With rVV10, Reuss's bound, as under hydrostatic pressure, we obtain for A7 Sb a B0 of 32 GPa. In the lab, it shows a bulk modulus of 40.4 GPa (trigonal, single crystal, 295 K, Reuss value from single-crystal elastic constants).
Calculations on ZnCaOS in P6₃mc, no. 186 with MS2 yield a computed minimum direct band gap of 3.17 eV. As measured, ZnCaOS (P63mc) has a band gap of 3.7 eV (hexagonal).
Calculations on Cu₃YBa₂O₇ in Pmmm, no. 47 with optB86b-vdW yield a net magnetization of 0.00 μ_B/atom.
Calculations on C15 HfV2 in Fd-3m with r2SCAN+rVV10 yield a cohesive energy (Ec) of 5.48 eV/atom.
Calculations on orthorhombic PdSe₂ with PET-OMat, harmonic, on a structure that the potential relaxed and DFT didn't (remark: without LO-TO splitting) yield a highest phonon wavenumber at q = 0 (without LO–TO splitting) of 254 cm⁻¹. Experiment gives it a highest zone-centre phonon of 271.5 cm⁻¹ (orthorhombic puckered pentagonal layered, 300 K, Raman).
With r2SCAN, at 300 K with vibrations, we obtain for rutile ZnF₂ in P4₂/mnm, no. 136 a V/N of 11.7 Å^3/atom. Measurements on it find a volume of 11.55 Å³/atom (diffraction).
With vdW-DF2, we obtain for rock salt AgBr in Fm3̄m, no. 225 a V/N of 27.5 Å^3/atom. Experimentally, AgBr (Fm-3m) has a volume of 24.04 Å³/atom (diffraction).
Calculations on green phase CuTm₂BaO₅ with BLYP (remark: 4f moments left out) yield a spin moment per Cu atom of 0.53 μ_B.
Calculations on spessartine (Al₂Mn₃Si₃O₁₂) with r2SCAN+rVV10 yield a cohesive energy (Ec) of 6.18 eV/atom.
With optB86b-vdW, we obtain for filled skutterudite Fe₄LaSb₁₂ a longitudinal sound speed of 4.64 km/s, a speed of sound (shear) of 2.73 km/s and a Debye characteristic temperature of 317 K. Experiment gives it a longitudinal speed of sound of 4.6 km/s (skutterudite, 298 K, 99% dense), a transverse speed of sound of 2.71 km/s (skutterudite, 298 K, 99% dense) and a Debye temperature of 314 K (polycrystal, calorimetric, relaxation calorimetry).
With MS2, we obtain for B1 KBr a formation enthalpy of -1.85 eV/atom. Experiment gives it a formation enthalpy of -393.9 kJ/mol (compiled standard enthalpy).
With r2SCAN+D4, we obtain for TbB2 in P6/mmm a unit cell dimension a of 3.293 Å and a c-axis lattice parameter of 3.888 Å. Measurements on it find a = 3.296, c = 3.889 Å (diffraction).